Experiment gives LiMn2O4 (Fd-3m) a formation enthalpy of -1381 kJ/mol (298 K). Within PBE, spinel LiMn$_2$O$_4$ is found to have a formation energy of -1.78 eV/atom.
RhSiB (F-43m) was studied in r2SCAN, where its formation energy equals 0.18 eV/atom.
When PON (alloy, I-42d) is measured, the formation enthalpy is -371.7 kJ/mol (298 K, high-temperature solution calorimetry in sodium molybdate melt). PON (C2/m) was studied in r2SCAN+rVV10, where its formation energy equals -1.28 eV/atom.
Within PBE, Fe3Al2Si3 (P-1) is found to have a formation energy of -0.48 eV/atom.
Within r2SCANh, AlCa$_2$NbO$_6$ (I4/m) is found to have a formation energy of -3.29 eV/atom.
Cl$_3$Cr$_2$O$_3$V (Pmmn) was studied in PBE, where its formation energy equals -1.67 eV/atom.
HgO$_6$PbSrW (R3) was studied in r2SCAN, where its formation energy equals -1.97 eV/atom.
CrCs$_2$FeS$_4$ (C2) was studied in r2SCAN+rVV10, where its formation energy equals -1.16 eV/atom.
FeRuSi$_2$ (Fm$\bar{3}$m) was studied in PBE, where its formation energy equals -0.50 eV/atom.
Within LDA, Pb$_3$Sr (P6$_3$/mmc) is found to have a formation energy of -0.39 eV/atom.
Within r2SCAN+rVV10, NaOH·4H$_2$O (Amm2) is found to have a formation energy of -1.14 eV/atom.
In experiments on S2Si (Ibam), the formation enthalpy is -250.6 kJ/mol (298 K). CdI2-type S$_2$Si (P$\bar{3}$m1) was studied in r2SCAN+rVV10, where its formation energy equals -0.66 eV/atom.
LiMnFe2O4 (P-1) was studied in r2SCAN+U, where its formation energy equals -1.80 eV/atom.
BaCl$_3$Cs (I4/mcm) was studied in r2SCAN+rVV10, where its formation energy equals -2.67 eV/atom.
Gd2SnS5 (Pbam) was studied in r2SCAN+rVV10, where its formation energy equals -1.70 eV/atom.
Within r2SCAN+U, Co$_6$Li$_{13}$O$_{20}$Ru (P2) is found to have a formation energy of -1.71 eV/atom.